crystal, symmetry, case, method, remark, result, measured
FePdNi₆, P4/mmm, -, PBEsol, -, lowest zone-center optical phonon frequency (negative if imaginary) 139.5 1/cm, -
iron distannide (FeSn₂), Fmmm, -, PBEsol+DMFT, -, largest local d moment surviving at long times in the paramagnet 1.180 μ_B; maximum equal-time d-shell moment 2.004 μ_B; m*/m_band 3.139, -
CaIrGeSn, Cmc21, at 2 GPa, PET-OMat-S (machine-learned potential), -, average volume per atom 21 Å³ per atom, -
VCo2Al, P4/mmm, -, PBEsol, -, magnetic moment per atom 0.5 μB per atom, VCo2Al (Fm-3m): saturation moment per atom 0.4875 μB
NbSn₂Se₃S₃, R3, -, PBEsol+DMFT, -, largest local d moment surviving at long times in the paramagnet 0.136 μ_B; maximum equal-time d-shell moment 1.669 μ_B; m*/m_band 1.065, -
TiCo₂Al₅, I4/mmm, -, EAM (force field), doubtful: it relaxed to a cell whose proportions differ from the given one's by over 8%; without LO-TO splitting, top zone-centre optical mode 305 1/cm, -
LiLaTe₂, R3̄m, -, r²SCAN, -, average volume per atom 32 Å³ per atom, -
Ta₂NbW₈, C2/m, at 1.5 gigapascals, r²SCAN, -, first-shell W bond distance (max.) 2.792 Å; change in cell volume -0.519 %, -
HfZrS₃Se, Pm, -, r2SCAN+D3(BJ), doubtful: two programs disagree under rev-vdW-DF2, hole conductivity effective mass (directional harmonic mean) 0.747 m₀, -
arsenic pentachloride (AsCl₅), C2/m, at 2 gigapascals, GW (G0W0@r2SCAN), -, theoretical E_gap 3.0 eV, -
ZrV₂C, Cmcm, +2.4% biaxial strain parallel to (010), r²SCAN, -, theoretical E_gap 0.0 eV, -
YScZn₆, P4/mmm, -, mBEEF, -, theoretical E_gap 0.0 eV, -